DFT results

Q: What does HSE06 hybrid DFT give for hexagonal HfLiNO (P6̄m2, hexagonal)?
A: The calculated band gap is 2.7 eV.

Q: What does r²SCAN+rVV10 give for Ga4PAs2Sb (P-42m) (on the lattice of Al4PAs2Sb)?
A: The calculated band gap is 0.5 eV.

Q: What does DFT (PBEsol) give for ScAl2Si (I4/mmm)?
A: The calculated band gap is 0.0 eV.

Q: What does DFT-LDA give for B2 ruthenium aluminide (Pm3̄m, cubic) (+1.5% (110) biaxial strain)?
A: The calculated band gap is 0.0 eV.
Experiment gives unstrained RuAl (Pm-3m) a band gap of 0 eV (metallic, no gap).